Crystal & Space group & System & Theory & Result & expt. \\
\hline
Cs2MoOBr5 & I4mm & S substituting for O, 1 in 4 & DFT-r2SCAN & unit cell dimension a 7.637 Å; lattice parameter c 10.71 Å; average distance from the impurity site to its closest neighbour 2.123 Å; per-atom volume change ΔV/V0 -0.048 % & - \\
Ru3IrCo3 & #156 & Mn substituting for Ru (Mn_Ru) (site 6 of 6), 16.7% Mn & DFT-PBEsol & unit cell dimension a 2.625 Å; lattice parameter c 28.49 Å; mean distance between the dopant and its 12 nearest neighbours 2.537 Å; per-atom volume change ΔV/V0 -1.714 % & - \\
PbSeO4 & #14 & - & DFT-HSE06 & unit cell dimension a 7.022 Å; cell length b 7.478 Å; lattice parameter c 8.803 Å; theoretical density 6.285 g/cm³; average nearest-neighbor distance 1.792 Å; conventional unit cell angle β 126.8 ° & b = 7.407 Å (single crystal, single-crystal X-ray diffraction, on the paper's own axes), density 6.48 g/cm³ (monoclinic, X-ray diffraction) \\
Y4Au3Zn & #123 & - & DFT-r2SCAN & unit cell dimension a 3.582 Å; lattice parameter c 14.29 Å & - \\
BaFeO3 & #221 & Co substituting for Fe (Co_Fe), 25% Co & DFT-PBEsol & unit cell dimension a 3.879 Å; mean distance between the dopant and its 6 nearest neighbours 1.976 Å; per-atom volume change ΔV/V0 -0.386 % & - \\
Hf3VS8 & #10 & Nb substituting for Hf (Nb_Hf) (site 1 of 3), 1 in 6 & r2SCAN+D3(BJ) & unit cell dimension a 6.103 Å; cell length b 3.530 Å; lattice parameter c 11.57 Å; mean distance between the dopant and its 6 nearest neighbours 2.478 Å; per-atom volume change ΔV/V0 -2.041 % & - \\
Ag8Al3 & C2/m & - & DFT-r2SCAN & unit cell dimension a 9.202 Å; cell length b 3.893 Å; lattice parameter c 10.57 Å & - \\
TaSi2 & #153 & Mg substituting for Si (Mg_Si), 1 in 18 & DFT-r2SCAN & unit cell dimension a 4.796 Å; lattice parameter c 6.609 Å; mean distance between the dopant and its 14 nearest neighbours 2.875 Å; per-atom volume change ΔV/V0 1.536 % & - \\
Mg2C3 & #14 & Cl substituting for C (Cl_C) (2-fold site), 1 in 18 & DFT-HSE06 & unit cell dimension a 5.314 Å; cell length b 6.486 Å; lattice parameter c 3.730 Å; mean distance between the dopant and its 2 nearest neighbours 1.671 Å; per-atom volume change ΔV/V0 2.724 % & - \\
Pt5Pd2Zn & #55 & Fe substituting for Pd (Fe_Pd), 1 in 8 & DFT-r2SCAN & unit cell dimension a 5.495 Å; cell length b 11.01 Å; lattice parameter c 3.936 Å; mean distance between the dopant and its 12 nearest neighbours 2.734 Å; per-atom volume change ΔV/V0 -0.391 % & - \\
NbRu3Al2 & #123 & Ga substituting for Al (Ga_Al), 1 in 8 & DFT-r2SCAN & unit cell dimension a 3.076 Å; lattice parameter c 9.011 Å; mean distance between the dopant and its 14 nearest neighbours 2.807 Å; per-atom volume change ΔV/V0 0.095 % & - \\
SrMg3Cu & P21/m & - & DFT-r2SCAN & unit cell dimension a 5.839 Å; cell length b 6.130 Å; lattice parameter c 7.472 Å & - \\
Fe2Pt2Ni3 & #139 & Pb substituting for Pt (Pb_Pt), 1 in 10 & DFT-r2SCAN & unit cell dimension a 2.668 Å; lattice parameter c 25.07 Å; mean distance between the dopant and its 12 nearest neighbours 2.753 Å; per-atom volume change ΔV/V0 1.772 % & - \\
Cs2GeAs2 & #72 & - & DFT-r2SCAN & unit cell dimension a 7.677 Å; cell length b 14.68 Å; lattice parameter c 6.643 Å & - \\
ScAg4 & #87 & Pb substituting for Ag (Pb_Ag), 4.17% Pb & DFT-r2SCAN & unit cell dimension a 6.628 Å; lattice parameter c 4.119 Å; mean distance between the dopant and its 12 nearest neighbours 3.018 Å; per-atom volume change ΔV/V0 1.992 % & - \\
Ba2Ag2Se3 & #2 & Ni substituting for Ag (Ni_Ag) (site 2 of 2), 1 in 8 & DFT-r2SCAN & unit cell dimension a 4.384 Å; cell length b 8.455 Å; lattice parameter c 11.36 Å; mean distance between the dopant and its 6 nearest neighbours 2.717 Å; per-atom volume change ΔV/V0 -1.294 % & - \\
dittmarite-type KH2CoPO5 & - & As substituting for P (As_P), 1 in 4 & DFT-r2SCAN & unit cell dimension a 5.608 Å; cell length b 8.288 Å; lattice parameter c 4.790 Å; mean distance between the dopant and its 4 nearest neighbours 1.698 Å; per-atom volume change ΔV/V0 1.678 % & - \\
NbSeO5 & #1 & - & DFT-PBEsol & unit cell dimension a 5.273 Å; cell length b 5.671 Å; lattice parameter c 7.412 Å & - \\
LaLuO3 & #62 & Y substituting for Lu (Y_Lu), 1 in 8 & DFT-HSE06 & unit cell dimension a 6.018 Å; cell length b 8.416 Å; lattice parameter c 5.819 Å; mean distance between the dopant and its 6 nearest neighbours 2.248 Å; per-atom volume change ΔV/V0 0.433 % & - \\
trigonal GaBP$_{2}$ & P3m1 & zinc on the boron site (site 2 of 2), 1 in every 8 substituted & DFT-r2SCAN & unit cell dimension a 3.538 Å; lattice parameter c 11.94 Å; mean distance between the dopant and its 4 nearest neighbours 2.277 Å; per-atom volume change ΔV/V0 2.588 % & - \\
Ta3Sn & #223 & Bi substituting for Sn (Bi_Sn), 12.5% Bi & DFT-r2SCAN & unit cell dimension a 5.300 Å; mean distance between the dopant and its 12 nearest neighbours 2.995 Å; per-atom volume change ΔV/V0 0.307 % & - \\
Zr6N5 & #12 & O substituting for N (O_N) (site 1 of 3), 1 in 15 & DFT-r2SCAN & unit cell dimension a 5.624 Å; cell length b 9.739 Å; lattice parameter c 5.621 Å; mean distance between the dopant and its 6 nearest neighbours 2.344 Å; per-atom volume change ΔV/V0 -0.136 % & - \\
wolframite-type InVO4 & - & Br substituting for O (Br_O) (2-fold site), 1 in 16 & DFT-HSE06 & unit cell dimension a 5.072 Å; cell length b 6.139 Å; lattice parameter c 5.025 Å; average distance from the impurity site to its closest neighbour 2.517 Å; per-atom volume change ΔV/V0 14.71 % & - \\
BaMg2Ge2 & #139 & Pb substituting for Mg (Pb_Mg), 1 in 10 & DFT-r2SCAN & unit cell dimension a 4.671 Å; lattice parameter c 11.57 Å; mean distance between the dopant and its 4 nearest neighbours 2.960 Å; per-atom volume change ΔV/V0 2.094 % & - \\